DFT results

Task: estimate the GGA-PBE result for rhombohedral FeCrSc2O6 (R3).
Answer: total magnetic moment per atom 0.20 Bohr magnetons per atom

Q: What does GGA-PBEsol give for NdTaO4 (P2/c) (-1% biaxial strain in the (010) plane)?
A: The total magnetic moment per atom is 0.50 Bohr magnetons per atom.

Task: estimate the GGA-PBE result for Co3RuGeSi3 (R3).
Answer: total magnetic moment per atom 0.12 Bohr magnetons per atom

Q: What does GGA-PBE give for cubic EuMg (Pm-3m) (-2% [001] uniaxial strain)?
A: The total magnetic moment per atom is 3.58 Bohr magnetons per atom.

Task: estimate the r2SCAN meta-GGA result for rhombohedral MnW3 (R-3m) (remark: doubtful).
Answer: total magnetic moment per atom 0.45 Bohr magnetons per atom

Q: What does GGA-PBE give for monoclinic NiCo2Fe2 (C2/m) (at 10 GPa)?
A: The total magnetic moment per atom is 1.78 Bohr magnetons per atom.

Task: estimate the GGA-PBE result for hexagonal NiMnMg2 (P63cm).
Answer: total magnetic moment per atom 0.95 Bohr magnetons per atom

Q: What does DFT-LDA give for trigonal Sn2VSe6 (P-3m1) (under +1.12% shear between [11-20] and [0001])?
A: The total magnetic moment per atom is 0.13 Bohr magnetons per atom.

Q: What does GGA-PBEsol give for tetragonal Mn2TeO6 (P42/mnm)?
A: The total magnetic moment per atom is 0.67 Bohr magnetons per atom.

Q: What does rVV10 give for monoclinic PtNi2Fe5 (Pm) (at 6 GPa)?
A: The total magnetic moment per atom is 1.68 Bohr magnetons per atom.

Q: What does GGA-PBE give for orthorhombic NbCr2TiO8 (Cmmm) (at 4 GPa)?
A: The total magnetic moment per atom is 0.42 Bohr magnetons per atom.

Q: What does GGA-PBE give for monoclinic Fe3Mn (C2/m) ((001) biaxial strain, ε = -1%) (remark: doubtful)?
A: The total magnetic moment per atom is 0.74 Bohr magnetons per atom.

Task: estimate the GGA-PBEsol result for wüstite (FeO) (uniaxially strained by +4.5% along [111], zero transverse strain).
Answer: total magnetic moment per atom 2.00 Bohr magnetons per atom

Q: What does PBE+U give for tetragonal V2NiSr4O10 (I4/mmm)?
A: The total magnetic moment per atom is 0.12 Bohr magnetons per atom.

Task: estimate the GGA-PBE result for monoclinic FeNaO2 (C2/m) ((100) plane strained biaxially by +1%, remaining dimensions unchanged).
Answer: total magnetic moment per atom 0.00 Bohr magnetons per atom
Experimentally, unstrained FeNaO2 (R-3m) has a saturation moment per atom of 1.25 μB (in a saturating field, pulsed-field magnetization to 25 T).

Q: What does TPSS give for CaCu5-type Ni5La?
A: The total magnetic moment per atom is 0.24 Bohr magnetons per atom.